How well do first-principles methods describe Na2LiAlP2 (Cmce)?

Volume. Calculations give 18.82 Å³/atom with r2SCAN and 18.56 Å³/atom with r²SCAN+rVV10. Measurements give 19.00 Å³/atom (diffraction).